First-principles data

derived from diffusion Monte Carlo on cohesion (with LDA's fixed nodes) and from the RPA on formation and cohesion (on r2SCAN's orbitals) run on Al4SiC4 (P63mc) finished: RPA underestimation of the cohesive energy = 0.30 eV atom⁻¹
diffusion Monte Carlo on cohesion (with LDA's fixed nodes, against r2SCAN) run on Sr3(SeO3)2Cl2 (C2) finished: DMC correction to E_coh = -0.05 eV atom⁻¹
DFT-HSE06 run on InSiS3 (P-31m) finished: calculated minimum direct band gap = 3.00 eV, mass density = 3.13 g/cm³, ΔE vs. competing phases = 45 meV per atom
DFT-r2SCAN run on C16 Zr2Ni (I4/mcm), without spin polarization finished: formation energy = -0.3 eV atom⁻¹ [experiment: Zr2Ni (I4/mcm): formation enthalpy -93.61 kJ/mol (298 K, direct synthesis calorimetry)]
r2SCAN+rVV10 run on wurtzite zinc telluride (P63mc), (11-20) surface finished: surface energy γ = 0.4 J/m2 [experiment: ZnTe (F-43m): surface energy 0.56 J/m² ((110) face, fracture energy, fracture experiments)]
DFT-r2SCAN run on CrZr2S4 (C2/m) finished: rigidity modulus = 46.3 GPa, elastic modulus (E) = 113 GPa
DFT-r2SCAN run on InNbO3 (Fd-3m) finished: cell volume per atom = 15 Å^3/atom
r2SCAN+rVV10, harmonic run on cotunnite-type SrH2 (Pnma) finished: lowest Γ-point optical phonon frequency (r2SCAN, negative if imaginary) = 80 cm⁻¹, max. phonon frequency at q = 0 (r2SCAN, without NAC) = 1094 cm⁻¹, lowest cell-doubling phonon frequency (r2SCAN, negative if imaginary) = 56 cm⁻¹, largest-magnitude imaginary frequency in the r2SCAN phonon spectrum (shown as negative, 0 if none) = 0 cm⁻¹, maximum phonon frequency (r2SCAN) = 1135 cm⁻¹, phonon DOS centroid (r2SCAN) = 584 cm⁻¹
PBEsol+DMFT at 600 K with a fixed double counting, paramagnetic run on FeCoSi2 (P21) finished: charge gap of the paramagnetic DMFT solution = 0.0 eV, DMFT mass enhancement 1/Z = 1.58, coefficient of the T-linear electronic heat capacity per formula unit in DMFT = 15.2 mJ/(mol K²), largest DMFT instantaneous on-site magnetic moment (z component) = 1.64 Bohr magnetons, largest long-lived local moment along one axis in paramagnetic DMFT = 0.42 Bohr magnetons
r2SCAN+rVV10 run on AgTa2F12 (P-1) finished: formation energy = -3.1 eV atom⁻¹
PBEsol+DMFT at 600 K with a fixed double counting, paramagnetic run on Ti3Te2 (I4/mmm) finished: charge gap of the paramagnetic DMFT solution = 0.0 eV, DMFT mass enhancement 1/Z = 1.28, coefficient of the T-linear electronic heat capacity per formula unit in DMFT = 13.1 mJ/(mol K²), largest DMFT instantaneous on-site magnetic moment (z component) = 1.69 Bohr magnetons, largest long-lived local moment along one axis in paramagnetic DMFT = 0.28 Bohr magnetons
r2SCAN+rVV10 run on HgPdSeO6 (P-31c) finished: formation energy = -0.6 eV atom⁻¹